Computed values

| Compound | Symmetry | Case | Functional | Remark | Result | expt. |
|---|---|---|---|---|---|---|
| Zn7Al | P-6m2 | Cd substituting for Zn (site 3 of 3), 1 in 21 | HSE06 hybrid DFT | - | density of states within about 0.4 eV of the Fermi energy 0.181 states/eV per atom | - |
| BiLaO₃ (1 0 0) surface | Pnma, No. 62 | film thickness 12.9 Å | BEEF-vdW | - | calculated direct gap E_g,dir 2.492 eV | - |
| Sn₂AsTe | R3m, No. 160 | Al-on-As substitution (AlAs), 1-in-7 replacement | r2SCAN meta-GGA | - | density of states within about 0.4 eV of the Fermi energy 0.398 states/eV per atom | - |
| Pb₂SrC₃O₉ | C2, No. 5 | - | r2SCAN meta-GGA | - | orientationally averaged effective hole mass (harmonic average) 2.444 m_0 | - |
| Sr₆SiGeN₆ | R3, No. 146 | - | r2SCAN meta-GGA | - | cell volume per atom 18.6 Å³/atom | - |
| Bi₂GaZr₃TaHf₂ | Amm2, No. 38 | - | r2SCAN meta-GGA | - | density of states within about 0.4 eV of the Fermi energy 0.567 states/eV per atom | - |
| InGaPSb | P3m1 | Se substituting for Sb, 1 in 9 | r2SCAN meta-GGA | - | lattice parameter a 4.251 Å; c 6.953 Å; average distance from the dopant site to its 4 nearest neighbors 2.653 Å; atomic volume change ΔΩ/Ω_0 -0.082 % | - |
| MoTe2 | P-6m2 | - | revTPSS | - | calculated direct gap E_g,dir 1.084 eV | MoTe2 (P63/mmc): smallest direct gap = 1.06 eV (spectroscopic ellipsometry) |
| Pd₉Mg₂Ca | P4/mmm, No. 123 | neutral Pd vacancy (VPd) (site 2 of 4), supercell size: 24 atoms | r2SCAN meta-GGA | - | density of states within about 0.4 eV of the Fermi energy 0.719 states/eV per atom | - |
| Sb₂Te₃ (antimony telluride) | P3̄m1, No. 164 | 2D form, layer count 2 | SCAN+rVV10 | - | valence band maximum below the vacuum level 4.89 eV | - |
| Zr5RuFe4 | P4/mmm | (101) surface, 12.4 Å film | HSE06 hybrid DFT | - | calculated E_gap 0.00 eV | - |
| Ru₂Y₂BSi₂ | C2/m, No. 12 | C-on-B substitution (CB), 1-in-4 replacement | optB88-vdW | - | density of states within about 0.4 eV of the Fermi energy 0.432 states/eV per atom | - |
| ZrMoSeTe3 | P3m1 | neutral Zr-on-Mo antisite, 24-atom cell, from the pure elements | HSE06 hybrid DFT | doubtful: it includes the strain energy of another functional's geometry | defect formation enthalpy ΔH_f -1.20 eV | - |
| Ag₃SbS₂Se₂ | C2, No. 5 | - | r2SCAN meta-GGA | - | lattice parameter a 13.07 Å; unit-cell parameter b 5.902 Å; c 5.976 Å | - |
| GaAlFe₂La₄C₂ | I4/mmm, No. 139 | - | DFT (PBEsol) | doubtful: the cell and its end members may not have kept one structure | excess enthalpy over a mechanical mixture of P4/mmm La₂FeGaC and P4/mmm La₂FeAlC 1.108 meV atom⁻¹ | - |
| Pd₃PtTe₈ | C2/m, No. 12 | - | HSE06+D3(BJ) | doubtful: it includes the strain energy of another functional's geometry | formation energy per atom -0.44 eV/atom | - |
| TaNbW4 | P-3m1 | (11-20) surface, 4.5 Å film | optPBE-vdW | - | work function Φ 4.68 eV | - |
| Na₂CsF₃ | Immm, No. 71 | Br-on-F substitution (BrF) (6-fold site), 1-in-15 replacement | HSE06 hybrid DFT | - | calculated largest spacing between adjacent energy levels near the Fermi level 6.412 eV; calculated gap between the highest occupied and lowest unoccupied levels 6.412 eV | - |
| FeSi₂ (iron disilicide) | Cmce, No. 64 | Cd-on-Si substitution (CdSi) (site 2 of 2), dopant: Cd, 3.12% | r2SCAN meta-GGA | - | lattice parameter a 9.883 Å; unit-cell parameter b 7.760 Å; c 7.797 Å; average distance from the dopant site to its 9 nearest neighbors 2.559 Å; atomic volume change ΔΩ/Ω_0 1.970 % | - |
| IrRh2 | I41/amd | (001) surface, 5.7 Å film | r2SCAN meta-GGA | - | surface energy per unit area 2.95 J/m2 | - |
| PtAcI | - | Br-on-I substitution (BrI) in a sheet, dopant: Br, 25% | HSE12 | doubtful | valence band maximum below the vacuum level 4.95 eV | - |
| La₄Mg₃Ge (1 1 0) surface | P4/mmm, No. 123 | film thickness 8.3 Å | r2SCAN meta-GGA | - | work function Φ 3.23 eV | - |
| Ga2TeSe | - | neutral Te vacancy in a sheet, 32-atom cell | vdW-DF3-opt2 | - | EA 4.43 eV | - |
| TaMo₂TiS₈ | P6̄m2, No. 187 | neutral Mo vacancy (VMo), 36-atom supercell, referenced to the pure elements | BEEF-vdW | doubtful: it includes the strain energy of another functional's geometry | defect formation enthalpy ΔH_f 5.56 eV | - |